DFT results

W5Mo (Cmmm) was studied in EAM (force field), where its volume equals 15.8 Å^3/atom.

Ta2NbC3 (Immm) (-3.6% uniaxial strain along [100]) was studied in GGA-PBEsol, where its volume equals 10.8 Å^3/atom.

An isolated sheet of TiZrNTe2 was studied in r²SCAN (remark: doubtful), where its electron work function equals 4.52 eV.

AlSc2N3 (No. 139) was studied in r²SCAN, where its elastic stiffness coefficient c33 equals 412.0 GPa, its elastic stiffness coefficient c44 equals 194.3 GPa, its Poisson's ratio from the Hill-averaged bulk and shear moduli equals 0.191, its polycrystalline longitudinal sound velocity equals 10.33 km s⁻¹, its transverse wave speed cT in a polycrystalline solid equals 6.383 km s⁻¹ and its Debye temperature from elastic constants equals 955.6 K.

A sheet of Hf3TiS8 was studied in GGA-PBEsol, where its lattice parameter a equals 3.548 angstrom, its unit-cell edge length b equals 12.26 angstrom, its mean NN distance equals 2.479 angstrom, its vertical height h between the lowest and highest atoms equals 2.956 angstrom, its minimum first-shell coordination distance d_min of Hf equals 2.501 angstrom and its d_max from Hf to its first coordination shell equals 2.540 angstrom.

Within GGA-PBE, Li2TaNbO6 (No. 146) (ε_biax = -1.5% in the (0001) plane) is found to have a theoretical energy band gap of 3.56 eV.

Within GGA-PBE, GeSi3 (No. 10) is found to have a lattice parameter a of 6.445 angstrom, a unit-cell edge length b of 3.908 angstrom, a c-axis lattice parameter of 6.750 angstrom, a ρ_calc of 3.064 g cm⁻³, a mean NN distance of 2.378 angstrom and a conventional-cell β of 90.02 degrees.

Al4P3As (Amm2) was studied in GGA-PBEsol, where its electron effective mass equals 0.30 mₑ.

Within PBE0@PBE, Cd3In2GeO8 (No. 8) is found to have a theoretical Eg^dir of 2.741 eV.

Lu2YSc3O9 (No. 156) ((0001) biaxial strain, ε∥ = +3%, ε⊥ = 0) was studied in MS2, where its electron effective mass equals 1.41 mₑ.

zirconium tetrachloride (No. 13) (-2.4% uniaxial strain parallel to [100]) was studied in PBE+D3(BJ), where its static dielectric constant κ equals 6.1.

Within GGA-PBEsol, CuInW2O8 (P2) is found to have a volume of 11.5 Å^3/atom. Experimentally, CuInW2O8 (C2/c) has a volume of 11.68 Å³/atom (diffraction).

pyrite-type PdS2 (Pa-3) was studied in rVV10, where its ρ_calc equals 5.203 g cm⁻³, its mean NN distance equals 2.229 angstrom, its lattice parameter a equals 6.016 angstrom and its S-site bond length averaged over the 4 nearest neighbours equals 2.433 angstrom. Experimentally, PdS2 (Pbca) has a density of 4.75 g/cm³.

Sn3SiO8 (C2/m) was studied in GGA-PBE, where its electron effective mass equals 0.21 mₑ.

FeSe (Fm-3m) was studied in GGA-PBE (remark: not the ground state), where its Poisson's ratio from the Hill-averaged bulk and shear moduli equals 0.247, its polycrystalline longitudinal sound velocity equals 4.252 km s⁻¹, its transverse wave speed cT in a polycrystalline solid equals 2.465 km s⁻¹ and its Debye temperature from elastic constants equals 316.0 K. Measurements on FeSe (P4/nmm) find a Debye temperature of 223 K (in the orthorhombic phase below about 90 K, from the low-temperature heat capacity, on a single crystal).

GeSi3O8 (C2) was studied in SevenNet-0 (machine-learned potential), where its ΔEf equals -2.54 eV per atom.

Within HSE06@PBE, Li2NbBiO6 (No. 148) is found to have a theoretical Eg^dir of 3.305 eV.

Within r²SCAN, K6MnO4 (No. 186) (in the ferromagnetic phase) is found to have a volume of 18.7 Å^3/atom.

Within LDA, Mg2CdHg2S5 (No. 119) is found to have an electron effective mass of 0.13 mₑ.

Si2CGe (No. 115) (ε_biax = +2% in the (001) plane) was studied in LDA, where its density of states within about 0.2 eV of the Fermi energy equals 0.149 states/eV per atom, its E(ε) − E(0) equals 6.882 meV/atom and its avg. in-plane stress (+ = tension) equals 3.484 GPa.

CsCl-type rubidium chloride (ε_biax = +0.5% in the (110) plane) was studied in GLLB-SC (remark: doubtful), where its hole effective mass mh* harmonically averaged over directions equals 1.752 mₑ.

Within PET-MAD-S 1.6 (machine-learned potential), Pt2GeSi (No. 31) (ε_biax = +1.5% in the (001) plane) is found to have a volume of 16.0 Å^3/atom.

Hf6CN5 (No. 12) was studied in TPSS, where its density of states within about 0.4 eV of the Fermi energy equals 0.256 states/eV per atom.

CaNdZnTaO6 (F-43m) was studied in SevenNet-l3i5 (machine-learned potential) (remark: without LO-TO splitting), where its highest-frequency Γ mode without LO–TO splitting equals 845 cm^-1.

Within MACE-MPA-0 (machine-learned potential), K3Ta2NbSe9 (P4/mmm) (remark: without LO-TO splitting) is found to have a highest-frequency Γ mode without LO–TO splitting of 188 cm^-1.

GeTi3O8 (No. 12) was studied in rigid-ion Morse (force field), where its volume equals 10.2 Å^3/atom.

Within GGA-PBEsol, GaB5P3As3 (No. 156) is found to have a volume of 13.8 Å^3/atom.

Fe2Co3Ni3 (No. 99) was studied in PET-OMat-S (machine-learned potential), where its ΔEf equals -0.04 eV per atom.

K2AgSbCl6 (No. 225) (under 4 GPa) was studied in HSE03, where its theoretical energy band gap equals 1.57 eV.

Within HSE06@PBE, InAl5N6 (No. 8) is found to have a theoretical energy band gap of 3.92 eV.

Within MACE-MPA-0 (machine-learned potential), SrCaNi5Zn5 (Cmm2) (+3% uniaxial strain along [100], other dimensions held) is found to have an E(ε) − E(0) of 4.776 meV/atom and a uniaxial tensile stress (negative in compression) of 3.039 GPa.

Within MACE-MPA-0 (machine-learned potential), InGa2P3 (No. 44) is found to have a ΔEf of -0.35 eV per atom.